## Ag2SnSe3 (space group Cmc21), -4.5% biaxial strain in the (001) plane
PBE0 results
remark: doubtful: the k-points may have missed a band edge, or a crossing of bands
computed VBM–CBM gap: 1.19 eV
experiment: unstrained Ag2SnSe3 (phase not stated): band gap = 0.81 eV (293 K, photoelectric gap, photoconductivity)

## NaLi2MoO4 (space group I-4)
DFT (r2SCAN) results
computed VBM–CBM gap: 1.00 eV

## NaBaLaBr6 (space group P3)
M08-HX results
computed VBM–CBM gap: 7.20 eV

## ordered NiGe0.5Si0.5 (space group P21/m), biaxial ε_∥ = -1%, (001) plane
DFT (r2SCAN) results
computed VBM–CBM gap: 0.00 eV

## Cd3Be2STe4 (space group Cm), +1.5% shear strain between [010] and [100]
DFT (r2SCAN) results
computed VBM–CBM gap: 1.61 eV

## B1 YN, shear strain of +3.38% between the [001] and [110] directions
hybrid DFT (HSE06) results
computed VBM–CBM gap: 1.00 eV
experiment: unstrained YN (Fm-3m): band gap = 1.5 eV

## Zn2PN3 (space group Cmce)
optPBE-vdW results
computed VBM–CBM gap: 1.34 eV
experiment: Zn2PN3 (Cmc21): band gap = 4.2 eV (powder, N K-edge X-ray emission and absorption spectroscopy)

## MoCrIr6 (space group P4/mmm), -4.5% [100] uniaxial strain
DFT (LDA) results
computed VBM–CBM gap: 0.00 eV